Experimentally, Mn7SiO12 (I41/acd) has a = 9.432, c = 18.703 Å (cell quoted from de Villiers). HSEsol predicts that braunite Mn₇SiO₁₂ has a lattice constant a of 9.356 Å and a lattice constant c of 18.515 Å.

In experiments on Cu2GeS3 (Cc), the longitudinal speed of sound is 5.66 km/s (298 K, ultrasonic) and the Debye temperature is 254 K (300 K). PBE+D3 gives monoclinic Cu₂GeS₃ a longitudinal speed of sound of 5.31 km/s, a transverse speed of sound of 2.75 km/s and a Debye temperature of 345 K.

As measured, Co2FeGa (Fm-3m) has a = 5.737 Å (L2_1). PBEsol gives L21 Co₂FeGa a lattice constant a of 5.638 Å.

When GaTe (C2/m) is measured, a = 17.404, b = 4.077, c = 10.456 Å (on the paper's own axes). optB88-vdW predicts that monoclinic GaTe (space group C2/m) has a lattice constant a of 17.569 Å, a lattice constant b of 4.155 Å, a lattice constant c of 10.579 Å and a cell angle β of 103.84 degrees.

In experiments on Pd2Ga (Pnma), a = 5.493, b = 4.064, c = 7.814 Å (diffraction, on the paper's own axes). HSEsol predicts that Pd₂Ga (space group Pnma) has a lattice constant a of 5.496 Å, a lattice constant b of 4.019 Å and a lattice constant c of 7.707 Å.

In experiments on Pt2Al3 (P-3m1), the formation enthalpy is -475 kJ/mol (quoted from the de Boer and Pretorius compilations). PBE predicts that Pt₂Al₃ (space group P-3m1) has a formation energy of -0.99 eV/atom.

r2SCAN+D3 predicts that Ti₂SnC MAX phase (space group P6₃/mmc) has a volume of 14.6 Å³/atom.

B3LYP gives Sr₂Bi₂O₅ (space group Pnma) a calculated least direct gap of 3.76 eV.